{"formula": "monoclinic Pb2Sn2SeTe3(010) surface", "sg": "C2/m, monoclinic", "case": "11.1 Å film", "xc": "DFT-r2SCAN", "mean nearest-neighbour (NN) spacing [angstrom]": 2.983, "z_max − z_min of the slab's atomic positions [angstrom]": 9.211, "minimum nearest-neighbour distance [angstrom]": 2.772}
{"formula": "orthorhombic TaNbSi(110) surface", "sg": "Fmmm, orthorhombic", "case": "4.4 Å film", "xc": "DFT-r2SCAN", "electron work function [eV]": 3.98}
{"formula": "monoclinic BiSb3Se4Te2", "sg": "Cm, monoclinic", "xc": "rVV10", "calculated band gap [eV]": 0.23}
{"formula": "hexagonal La3CuGeS7", "sg": "P6_3, hexagonal", "xc": "HSEsol", "calculated largest spacing between adjacent energy levels near the Fermi level [eV]": 2.583, "calculated E_LUMO − E_HOMO [eV]": 2.583, "lab value": "band gap 2.57 eV"}
{"formula": "tetragonal Lu2MoO6", "sg": "I-42m, tetragonal", "case": "Zr(Lu), 1 in 8", "xc": "DFT (LDA)", "total spin magnetic moment of the cell [μB]": 0.997, "largest local spin magnetic moment μ_spin [μB]": 0.519}
{"formula": "orthorhombic AgInSe2(100) surface", "sg": "Pna2_1, orthorhombic", "case": "14.6 Å film", "xc": "r2SCAN+rVV10", "specific surface energy [J/m^2]": 0.43}
{"formula": "orthorhombic HfTiSiGeO8", "sg": "Imm2, orthorhombic", "xc": "BEEF-vdW", "remark": "doubtful: the cell and its end members may not have kept one structure", "energy of mixing ΔE_mix (reference states: HfTiGe2O8 and HfTiSi2O8, both in space group Imm2) [meV atom⁻¹]": 2.874}
{"formula": "K4H2ClBr", "sg": "P2/m", "xc": "DFT-HSE06", "calculated largest spacing between adjacent energy levels near the Fermi level [eV]": 4.633, "calculated E_LUMO − E_HOMO [eV]": 4.633}
{"formula": "orthorhombic Sr2ZnPBi", "sg": "Cmc2_1, orthorhombic", "xc": "r2SCAN+D3(BJ)-ATM", "formation energy [eV/atom]": -0.97}
{"formula": "Hg3ZnSe4", "sg": "I-42m", "case": "(100) surface, 15.0 Å film", "xc": "DFT-r2SCAN", "specific surface energy [J/m^2]": 0.42}
{"formula": "Ba2Ag3HgGa6", "sg": "P-6m2", "xc": "DFT-r2SCAN", "mean atomic volume [Å³ per atom]": 22.0}
{"formula": "palmierite-type Ba3Nb2O8", "sg": "R-3m, rhombohedral", "case": "Ce(Nb), 1 in 4", "xc": "DFT-PBEsol", "a-axis length [angstrom]": 6.052, "c-axis lattice parameter [angstrom]": 21.41, "average bond length at the dopant site (4 nearest neighbors) [angstrom]": 2.041, "lattice volume change on a per-atom basis [%]": 2.525}
{"formula": "tetragonal RuIrO4", "sg": "I4_1md, tetragonal", "case": "neutral H(i), 24-atom cell, from the pure elements", "xc": "SevenNet-0 (machine-learned potential)", "ΔEf [eV]": -0.47}
{"formula": "tetragonal YAuCuSi2", "sg": "I-4m2, tetragonal", "xc": "DFT-r2SCAN", "formation energy [eV/atom]": -0.63}
{"formula": "orthorhombic HfTiGe2O8", "sg": "Imm2, orthorhombic", "xc": "DFT-r2SCAN", "calculated band gap [eV]": 2.12}
{"formula": "akimotoite (MgSiO3)", "sg": "R-3", "case": "Pt substituting for Si, 1 in 8", "xc": "MACE-MPA-0 (machine-learned potential)", "substitution energy [eV]": 7.13}
{"formula": "orthorhombic Sr5Ag3", "sg": "Fmmm, orthorhombic", "case": "neutral Ag(i), 32-atom cell", "xc": "r2SCAN+D3(BJ)", "average DOS within approximately ±0.4 eV of the Fermi level [states/eV per atom]": 0.662}
{"formula": "monoclinic SnGe3", "sg": "P2/m, monoclinic", "xc": "r2SCAN+rVV10", "average DOS within approximately ±0.2 eV of the Fermi level [states/eV per atom]": 0.045}
{"formula": "rhombohedral Ni2AuSn4(11-20) surface", "sg": "R-3m, rhombohedral", "case": "6.3 Å film", "xc": "HSEsol", "remark": "doubtful: it includes the strain energy of another functional's geometry", "specific surface energy [J/m^2]": 1.03}
{"formula": "monoclinic Mg3Zn3S5Se(010) surface", "sg": "Cm, monoclinic", "case": "5.9 Å film", "xc": "DFT-HSE06", "ionisation energy [eV]": 6.57}
{"formula": "ScMn2Al5", "sg": "I4/mmm", "case": "neutral Al-on-Sc antisite, 32-atom cell", "xc": "DFT-r2SCAN", "average DOS within approximately ±0.4 eV of the Fermi level [states/eV per atom]": 0.444, "spin polarisation near the Fermi level [%]": -20.75, "total spin magnetic moment of the cell [μB]": 24.05, "largest local spin magnetic moment μ_spin [μB]": 3.266}
{"formula": "W3Mo3Al2", "sg": "Pmm2", "xc": "DFT (LDA)", "formation energy [eV/atom]": -0.18}
{"formula": "cubic Sc4Ge3", "sg": "I-43d, cubic", "xc": "rVV10", "average DOS within approximately ±0.4 eV of the Fermi level [states/eV per atom]": 0.546}
{"formula": "tetragonal Y2FeCo3Si4", "sg": "P-4m2, tetragonal", "case": "neutral V(Co) (site 3 of 3), 40-atom cell", "xc": "DFT-HSE06", "average DOS within approximately ±0.4 eV of the Fermi level [states/eV per atom]": 0.303}